Computed values

rubidium barium iodide RbBaI3 in Pnma | PET-OMAD-S+D3(BJ) (machine-learned potential) | formation energy per atom: -2.01 eV/atom
ordered Si0.25Ge0.75 in R3m | DFT (PBE) | cell volume per atom: 23.0 Å³ per atom
Mg2Ca2OF6 in Pmmn | DFT (PBEsol) | cell volume per atom: 12.3 Å³ per atom
Ge2Ga2Te5 in P-3m1 | rVV10 | cell volume per atom: 28.5 Å³ per atom
ordered CdTe0.5Se0.5 in P-4m2 | PW91 | cell volume per atom: 32.9 Å³ per atom
GaAlN2 in R3m | SevenNet-0+D3(BJ) (machine-learned potential) | cell volume per atom: 11.0 Å³ per atom
2H-AlCuO2 | DFT (PBEsol) (remark: without LO-TO splitting) | highest optical phonon frequency at Γ: 835 cm⁻¹ [lab value: AlCuO2 (delafossite, R-3m): highest zone-centre phonon 767 cm⁻¹ (powder, Raman spectroscopy)]
Mo2PtAg in Pmm2, -2.4% uniaxial strain along [010] | EAM (force field) | cell volume per atom: 16.5 Å³ per atom
GeGa2Te4 in I-4m2 | DFT (PBE) | cell volume per atom: 27.9 Å³ per atom
GeSc2Se2Te2 in I-4m2, -1.2% isotropic strain within the (001) plane | DFT (PBE) | cell volume per atom: 25.9 Å³ per atom
Cs2SnBrClI4 in I4mm, +3% biaxial strain in the (001) plane | DFT (PBEsol) | energy difference ΔE with respect to the unstrained lattice: 3.165 meV per atom | average in-plane normal stress (+ tensile, − compressive): 0.394 GPa
bismuth manganese aluminum oxide Bi2MnAlO6 in P4/mmm, pressure: 8 GPa | r2SCAN meta-GGA | computed bandgap energy: 0.00 eV
Ga5PAs3Sb in Cm | GFN1-xTB (tight binding) (remark: without LO-TO splitting) | highest optical phonon frequency at Γ: 299 cm⁻¹
InGaAlAs3 in P3m1 | GFN1-xTB (tight binding) | lowest zone-center optical phonon frequency (negative if imaginary): 14.47 cm⁻¹
1T-SnSSe, -0.75% isotropic strain within the (0001) plane | PBE+D3(BJ) | lowest zone-center optical phonon frequency (negative if imaginary): 142.7 cm⁻¹
A15 GaV3, pressure: 8 GPa | DFT (PBEsol) | cell volume per atom: 12.7 Å³ per atom
Mo2Nb2CN3 in P3m1 | MACE-MPA-0 (machine-learned potential) | formation energy per atom: -0.54 eV/atom
AgCuSn2 intermetallic in Pnnm | MACE-MPA-0 (machine-learned potential) | VRH shear modulus G: 11.39 GPa | isotropic Young's modulus in the Voigt–Reuss–Hill (VRH) scheme: 32.07 GPa
HfZrNbN3 in P3m1, +4.5% uniaxial strain along [0001] | PW91 | DOS near EF (about ±0.2 eV): 0.358 states/eV per atom | σ_uniaxial (tensile > 0): 13.03 GPa
gallium germanide GaGe3 in Fm-3m | DFT (PBE) | volumetric mass density: 6.202 g cm⁻³ | average distance from each atom to its closest neighbor: 2.924 Å | lattice parameter a: 6.753 Å | ⟨d⟩ from the Ge site to its 8 NNs: 2.924 Å
ordered MgSe0.75Te0.25 in P3m1, under uniaxial strain of +1.6% in the [1-100] direction | DFT (PBEsol) | computed smallest direct gap: 1.546 eV
ZrSeTe in P-6m2, lattice parameters set to MoSeTe values | PBE+D3(BJ) | DOS near EF (about ±0.2 eV): 0.787 states/eV per atom
InAl5P4As2 in Cm | DFT-LDA | formation energy per atom: -0.51 eV/atom
lead titanium tin oxide Pb2TiSnO6 in P4mm, uniaxial ε_[001] = -3.6%, ε⊥ = 0 | MACE-MPA-0 (machine-learned potential) | energy difference ΔE with respect to the unstrained lattice: 5.758 meV per atom | σ_uniaxial (tensile > 0): -4.310 GPa